First-principles data

## CoNb₃S₆ (P6₃22), -3% biaxial strain in the (0001) plane
PBEsol results
strain perpendicular to the (0001) plane: 1.831 %

## GaInPSb (R3m)
PBEsol results
remark: without LO-TO splitting
highest-frequency Γ mode without LO–TO splitting: 330 1/cm

## Ta₂Nb₃TiC₆ (Pm), -3.6% uniaxial strain along [010], other dimensions held
PBEsol results
density of states N(E) averaged over approximately EF ± 0.4 eV: 0.326 states/eV per atom
E_strain: 29.48 meV atom⁻¹
applied uniaxial stress (σ > 0 for tension): -24.77 GPa

## ordered Hf₀.₇₅Ti₀.₂₅O₂ (P4̄2m), on the lattice of Hf3ZrO8
MS2 results
CBM effective mass: 2.44 m₀

## FePtNi (P3m1), +1.6% biaxial strain in the (11-20) plane
MACE-MPA-0 (machine-learned potential) results
E_strain: 6.958 meV atom⁻¹
mean in-plane normal stress in the tension-positive convention: 5.211 GPa

## W3MoS8 (Imm2), -1% biaxial strain in the (010) plane
GFN1-xTB (tight binding) results
cell volume per atom: 16.9 Å³/atom

## A15 V₃Si (Pm3̄n)
PBEsol results
remark: without LO-TO splitting
highest-frequency Γ mode without LO–TO splitting: 352 1/cm

## ordered Ga₀.₈Al₀.₂P (I4̄m2)
LDA results
cell volume per atom: 19.8 Å³/atom

## NbWMo₂Se₈ (P3m1), -2% biaxial strain in the (0001) plane
rev-vdW-DF2 results
theoretical bandgap: 0.00 eV

## Cu₂InGaTe₄ (I4̄)
PBE results
ρ_calc: 5.730 g/cm3
average nearest-neighbour interatomic distance: 2.642 Å
a: 6.194 Å
unit cell dimension c: 12.42 Å
average distance from the Te site to its 4 nearest neighbors: 2.688 Å

## Sr₂CaZr₃O₉ (P4/mmm), at 4.5 GPa
PBEsol results
a: 4.087 Å
unit cell dimension c: 12.26 Å
ρ_calc: 5.131 g/cm3
average nearest-neighbour interatomic distance: 2.208 Å
average distance from the Zr site to its 6 nearest neighbors: 2.044 Å

## CSiO4 (Imm2)
TPSS results
remark: doubtful
hole effective mass mh* harmonically averaged over directions: 1.549 m₀

## SnPtS₄, 2D slab
PBE results
hole effective mass mh* harmonically averaged over directions: 0.492 m₀
mean 2D Young's modulus: 76.94 N/m

## Ba2CaWO6 (I4/m)
r2SCAN results
a: 5.937 Å
unit cell dimension c: 8.465 Å
ρ_calc: 6.619 g/cm3
average nearest-neighbour interatomic distance: 2.145 Å
lab value: a = 5.936, c = 8.393 Å (powder X-ray diffraction)

## ordered AlTe₀.₅Se₀.₅ (R3m)
PET-OMat-S+D3(BJ) (machine-learned potential) results
minimum optical phonon frequency ω_min at the Γ point (imaginary modes negative): 26.74 1/cm

## In₃Al₃PAs₅ (P3m1), +3% biaxial strain in the (0001) plane, other dimensions held
LDA results
average nearest-neighbour interatomic distance: 2.511 Å
minimum first-shell coordination distance d_min of In: 2.611 Å
longest In–neighbour distance in the first coordination sphere: 2.647 Å

## KLaZr2O6 (P4/mmm)
r2SCAN results
elastic constant C33: 346.7 GPa
elastic constant C44: 72.40 GPa
Poisson's ratio νH in the Hill approximation: 0.275
polycrystalline longitudinal sound velocity: 7.323 km s⁻¹
aggregate shear-wave velocity VS: 4.077 km s⁻¹
Debye temperature from elastic constants: 559.4 K

## ordered Cd₀.₅Zn₀.₅O (Cm)
PBE results
cell volume per atom: 14.6 Å³/atom

## CdSnS₂ (R3m), +0.75% uniaxial strain along [1-100]
PET-OMAD-S+D3(BJ) (machine-learned potential) results
cell volume per atom: 24.8 Å³/atom

## Ni₃AuCu₂Sn₂ (Pm), +2.4% biaxial strain in the (001) plane
PBEsol results
remark: doubtful
longest Cu–neighbour distance in the first coordination sphere: 2.962 Å

## ordered InP₀.₁₂₅As₀.₈₇₅ (R3), -1.5% uniaxial strain along [1-100]
PBE results
a: 10.53 Å
unit cell dimension c: 13.11 Å
ρ_calc: 5.777 g/cm3
average nearest-neighbour interatomic distance: 2.634 Å
minimum first-shell coordination distance d_min of As: 2.644 Å
longest As–neighbour distance in the first coordination sphere: 2.740 Å

## wurtzite GeC (P63mc), started as wurtzite
r2SCAN+rVV10 results
energy relative to the R3m phase: 4.08 meV atom⁻¹

## hematite (Fe₂O₃)
PET-OMat-S (machine-learned potential) results
cell volume per atom: 10.6 Å³/atom
lab value: volume = 10.06 Å³/atom (diffraction)

## HfZrGe2O8 (C2/m), +1.5% uniaxial strain along [010]
PBE results
cell volume per atom: 11.4 Å³/atom